{"formula": "Ce₂RhGe", "sg": "P2₁/m, #11", "xc": "MACE-MPA-0 (machine-learned potential)", "remark": "without LO-TO splitting", "maximum zone-center phonon frequency (no LO-TO splitting) [cm⁻¹]": 147}
{"formula": "Ga5Al2P4Sb3", "sg": "R3m", "xc": "PET-OMAD-S (machine-learned potential)", "remark": "without LO-TO splitting", "maximum zone-center phonon frequency (no LO-TO splitting) [cm⁻¹]": 421}
{"formula": "LuF₃", "sg": "Pm3̄m, #221", "case": "uniaxial strain ε = +1.2% along [001]", "xc": "PBEsol", "remark": "without LO-TO splitting", "maximum zone-center phonon frequency (no LO-TO splitting) [cm⁻¹]": 434, "expt.": "unstrained LuF3 (Pnma): highest zone-centre phonon 528 cm⁻¹ (295 K, polarized Raman)"}
{"formula": "PbIn₂SnO₆", "sg": "R3̄, #148", "xc": "SevenNet-0 (machine-learned potential)", "remark": "without LO-TO splitting", "maximum zone-center phonon frequency (no LO-TO splitting) [cm⁻¹]": 509}
{"formula": "ScInGa₂Se₆", "sg": "Imm2, #44", "xc": "PBEsol", "remark": "without LO-TO splitting", "maximum zone-center phonon frequency (no LO-TO splitting) [cm⁻¹]": 307}
{"formula": "FeCoNi5", "sg": "Imm2", "xc": "EAM (force field)", "remark": "without LO-TO splitting", "maximum zone-center phonon frequency (no LO-TO splitting) [cm⁻¹]": 309}
{"formula": "K₂PdZn₂Cl₈", "sg": "C2/m, #12", "xc": "PBEsol", "remark": "without LO-TO splitting", "maximum zone-center phonon frequency (no LO-TO splitting) [cm⁻¹]": 375}
{"formula": "YSc₂SnC", "sg": "P4/mmm, #123", "xc": "HSE06", "remark": "without LO-TO splitting", "maximum zone-center phonon frequency (no LO-TO splitting) [cm⁻¹]": 500}
{"formula": "BaWP₃", "sg": "C2/m, #12", "xc": "PET-OMat-S (machine-learned potential)", "remark": "without LO-TO splitting", "maximum zone-center phonon frequency (no LO-TO splitting) [cm⁻¹]": 396}
{"formula": "VMo₅N₃", "sg": "P3m1, #156", "xc": "PET-OMAD-S (machine-learned potential)", "remark": "without LO-TO splitting", "maximum zone-center phonon frequency (no LO-TO splitting) [cm⁻¹]": 670}
{"formula": "Pd₄Co₄Si₃Ge", "sg": "I4mm, #107", "xc": "PBEsol", "remark": "without LO-TO splitting", "maximum zone-center phonon frequency (no LO-TO splitting) [cm⁻¹]": 432}
{"formula": "Sn₁₀SSeTe₈", "sg": "C2/m, #12", "xc": "PET-OMat-S (machine-learned potential)", "remark": "without LO-TO splitting", "maximum zone-center phonon frequency (no LO-TO splitting) [cm⁻¹]": 158}
{"formula": "TaW₄Mo₄", "sg": "I4/mmm, #139", "xc": "PBEsol", "remark": "without LO-TO splitting", "maximum zone-center phonon frequency (no LO-TO splitting) [cm⁻¹]": 276}
{"formula": "TiMoCo₃Pt₃", "sg": "P4̄m2, #115", "xc": "PET-OMat-S (machine-learned potential)", "remark": "without LO-TO splitting", "maximum zone-center phonon frequency (no LO-TO splitting) [cm⁻¹]": 242}
{"formula": "BaZn₂Bi₂", "sg": "I4/mmm, #139", "xc": "PBEsol", "remark": "without LO-TO splitting", "maximum zone-center phonon frequency (no LO-TO splitting) [cm⁻¹]": 218}
{"formula": "V2CS", "sg": "P63/mmc", "xc": "PET-MAD-S 1.6 (machine-learned potential)", "remark": "without LO-TO splitting", "maximum zone-center phonon frequency (no LO-TO splitting) [cm⁻¹]": 598}
{"formula": "Ta5Nb3", "sg": "Im-3m", "xc": "rev-vdW-DF2", "remark": "without LO-TO splitting", "maximum zone-center phonon frequency (no LO-TO splitting) [cm⁻¹]": 191}
{"formula": "VMn₃Pd₁₂", "sg": "P4/mmm, #123", "xc": "SevenNet-0 (machine-learned potential)", "remark": "without LO-TO splitting", "maximum zone-center phonon frequency (no LO-TO splitting) [cm⁻¹]": 176}
{"formula": "SrNi2Pb2", "sg": "I4/mmm", "xc": "SevenNet-0 (machine-learned potential)", "remark": "doubtful: it relaxed to a cell whose proportions differ from the given one's by over 8%; without LO-TO splitting", "maximum zone-center phonon frequency (no LO-TO splitting) [cm⁻¹]": 165}
{"formula": "CoCu₇", "sg": "Fm3̄m, #225", "xc": "PET-OMat-S (machine-learned potential)", "remark": "not the ground state; without LO-TO splitting", "maximum zone-center phonon frequency (no LO-TO splitting) [cm⁻¹]": 260}
{"formula": "Ti₃Ge", "sg": "Pm3̄n, #223", "xc": "PBEsol", "remark": "without LO-TO splitting", "maximum zone-center phonon frequency (no LO-TO splitting) [cm⁻¹]": 331}
{"formula": "Ga₂Al₄Sb₃As₃", "sg": "P3m1, #156", "xc": "MACE-MPA-0 (machine-learned potential)", "remark": "without LO-TO splitting", "maximum zone-center phonon frequency (no LO-TO splitting) [cm⁻¹]": 316}
{"formula": "CaZnSeTe", "sg": "R3m, #160", "xc": "vdW-DF3-opt1", "remark": "without LO-TO splitting", "maximum zone-center phonon frequency (no LO-TO splitting) [cm⁻¹]": 248}
{"formula": "W₇Ni", "sg": "I4/mmm, #139", "xc": "MACE-MPA-0 (machine-learned potential)", "remark": "without LO-TO splitting", "maximum zone-center phonon frequency (no LO-TO splitting) [cm⁻¹]": 174}
{"formula": "Zn₆SnS₃Se₄", "sg": "Cm, #8", "xc": "MACE-MPA-0 (machine-learned potential)", "remark": "without LO-TO splitting", "maximum zone-center phonon frequency (no LO-TO splitting) [cm⁻¹]": 311}
{"formula": "CaCuZnGe₂", "sg": "I4̄m2, #119", "xc": "PET-OMat-S (machine-learned potential)", "remark": "without LO-TO splitting", "maximum zone-center phonon frequency (no LO-TO splitting) [cm⁻¹]": 243}
{"formula": "MgCo2Sn", "sg": "P4/mmm", "xc": "MACE-MPA-0 (machine-learned potential)", "remark": "without LO-TO splitting", "maximum zone-center phonon frequency (no LO-TO splitting) [cm⁻¹]": 289}
{"formula": "LaAu2O4", "sg": "I41/a", "xc": "SevenNet-l3i5 (machine-learned potential)", "remark": "without LO-TO splitting", "maximum zone-center phonon frequency (no LO-TO splitting) [cm⁻¹]": 497}
{"formula": "Cs₄CrSnBr₁₂", "sg": "R3̄m, #166", "xc": "MACE-MPA-0 (machine-learned potential)", "remark": "without LO-TO splitting", "maximum zone-center phonon frequency (no LO-TO splitting) [cm⁻¹]": 206}
{"formula": "Ba5Bi2OS", "sg": "P4/mmm", "xc": "SevenNet-0+D3(BJ) (machine-learned potential)", "remark": "without LO-TO splitting", "maximum zone-center phonon frequency (no LO-TO splitting) [cm⁻¹]": 262}
{"formula": "Na₃Ag₃As₂", "sg": "R3̄m, #166", "xc": "MACE-MPA-0 (machine-learned potential)", "remark": "without LO-TO splitting", "maximum zone-center phonon frequency (no LO-TO splitting) [cm⁻¹]": 231}
{"formula": "LiHg₂TlS₄", "sg": "I4̄2m, #121", "xc": "r²SCAN", "remark": "without LO-TO splitting", "maximum zone-center phonon frequency (no LO-TO splitting) [cm⁻¹]": 361}